Computed values

According to MACE-MPA-0 (machine-learned potential), trirutile ZnTa2O6 has an atomic volume of 11.9 Å^3/atom. Measurements on ZnTa2O6 (Pbcn) find a volume of 11.32 Å³/atom (diffraction).

According to r2SCAN+SOC, Ba2SrCa in F-43m, no. 216 has an atomic volume of 56.2 Å^3/atom.

According to GGA-PBEsol, SrPdIn in Pnma has an atomic volume of 24.1 Å^3/atom.

At the r²SCAN level, ilmenite-type ZnSnO3 shows an atomic volume of 11.4 Å^3/atom.

At the r²SCAN level, SrInP in P4/nmm, no. 129 shows an atomic volume of 29.1 Å^3/atom.

At the PET-OMat-S (machine-learned potential) level, Nb3WC4 in R-3m shows an atomic volume of 11.2 Å^3/atom.

According to HSEsol, Ni2Rh2Pd in Immm, no. 71 has an atomic volume of 12.9 Å^3/atom.

At the r²SCAN level, Pd6Ga6Al2Cd in R-3, no. 148 shows an atomic volume of 16.6 Å^3/atom.